Calculations on Y$_{5}$AlN$_{6}$ (space group Cmmm) with PET-OMat-S (machine-learned potential) yield an atomic volume of 14.0 A^3/atom.
Calculations on ordered Ba$_{0.25}$Sr$_{0.75}$CuSb (space group C2/m) with GGA-PBEsol yield an atomic volume of 25.9 A^3/atom.
With SOGGA, we obtain for Co$_{2}$NbV (space group P4/mmm) an atomic volume of 12.3 A^3/atom.
Calculations on KLiGeCl$_{6}$ (space group F-43m) with PET-OMat-S (machine-learned potential) yield an atomic volume of 26.2 A^3/atom.
Calculations on VS2 (space group R-3m) (-0.8% biaxial strain in the (0001) plane) with HSE06+D3(BJ) yield an atomic volume of 15.7 A^3/atom.
With r2SCAN+rVV10, we obtain for SrAg$_{2}$PbCl$_{6}$ (space group R-3) (uniaxially strained by -0.75% along [1-100]) an atomic volume of 28.3 A^3/atom.
Calculations on ordered CeMnSi$_{0.25}$Ge$_{0.75}$ (space group I4mm) with PET-OMat-S (machine-learned potential) yield an atomic volume of 19.3 A^3/atom.
With r²SCAN, we obtain for CaAl2Se4 (space group I422) an atomic volume of 25.4 A^3/atom.
With PET-OMAD-S (machine-learned potential), we obtain for NaPt$_{2}$Se$_{3}$ (space group R-3m) an atomic volume of 22.4 A^3/atom.
Calculations on V (space group P6/mmm) with PET-MAD-S 1.6 (machine-learned potential) yield an atomic volume of 13.5 A^3/atom. In the lab, V (Im-3m) shows a volume of 13.73 Å³/atom (diffraction).
With GGA-PBEsol, we obtain for CsHg2 (space group Imma) an atomic volume of 35.3 A^3/atom.
With GGA-PBEsol, we obtain for full-Heusler Co$_{2}$MnSb (1.5 GPa) an atomic volume of 12.9 A^3/atom.